BEEF-vdW predicts that FeTaCSe2 (P3m1) has a volume per atom of 17 Å³ per atom. r2SCAN+D3(BJ) gives monoclinic InAl2GaAsSb3 (Pm) a volume per atom of 28 Å³ per atom. mBEEF gives tetragonal CaSn2S3 (I4/mmm) a volume per atom of 25 Å³ per atom. SCAN+rVV10 gives tetragonal TiRhAg2 (I4/mmm) a volume per atom of 15 Å³ per atom. HSE06+D3(BJ) predicts that HfSnS2Se2 (Cm) has a volume per atom of 23 Å³ per atom. r2SCAN+D3(BJ) gives monoclinic N (C2/c) a volume per atom of 20 Å³ per atom. LDA gives cubic V3Ru (Pm-3n) a volume per atom of 13 Å³ per atom. r2SCAN gives tetragonal GeSi2 (I-4m2) (-2.4% uniaxial strain along [001]) a volume per atom of 21 Å³ per atom. r2SCAN+D3(BJ) gives CaSn2Sb (P4/mmm) (-3% biaxial strain in the (001) plane) a volume per atom of 26 Å³ per atom. HSE06 gives orthorhombic ZnSnN2 (Pna21) a volume per atom of 13 Å³ per atom. LDA predicts that trigonal In3Al3PAs5 (P3m1) has a volume per atom of 24 Å³ per atom. r2SCAN gives trigonal Al6PSb5 (P3m1) a volume per atom of 28 Å³ per atom. r2SCAN+D3(BJ) gives NbSnS2Se2 (P-3m1) (-1.2% biaxial strain in the (0001) plane) a volume per atom of 22 Å³ per atom. SevenNet-0 (machine-learned potential) predicts that TaRhNi4 (F-43m) (-0.75% biaxial strain in the (001) plane) has a volume per atom of 12 Å³ per atom. PET-OMat-S (machine-learned potential) predicts that trigonal CdHgS2 (P3m1) has a volume per atom of 27 Å³ per atom. rVV10 gives monoclinic TlCdFBr2 (P21/m) (+1% biaxial strain in the (001) plane) a volume per atom of 27 Å³ per atom. When Cu2HgI4 (I-42m) is measured, the volume is 32.45 Å³/atom (diffraction). SevenNet-l3i5 (machine-learned potential) predicts that β-Cu2HgI4 (I-42m) has a volume per atom of 35 Å³ per atom. PET-MAD-S 1.6 (machine-learned potential) predicts that trigonal RbCdBiI6 (P312) (at 3 GPa) has a volume per atom of 40 Å³ per atom. r2SCAN gives triclinic CsVOBrCl3 (P1) (+1% biaxial strain in the (100) plane) a volume per atom of 29 Å³ per atom. PBEsol gives Cs3H2F (Immm) (at 1.5 GPa) a volume per atom of 26 Å³ per atom. PBEsol gives trigonal SrCuO6I (P312) (+0.75% uniaxial strain along [1-100]) a volume per atom of 14 Å³ per atom. r2SCAN gives tetragonal HfZr2Al (P4/mmm) a volume per atom of 21 Å³ per atom. HSE06 predicts that MoZn2Ga (P4/mmm) has a volume per atom of 14 Å³ per atom. PET-MAD-S 1.6 (machine-learned potential) gives monoclinic PbSn2ZnS4 (Cm) a volume per atom of 26 Å³ per atom.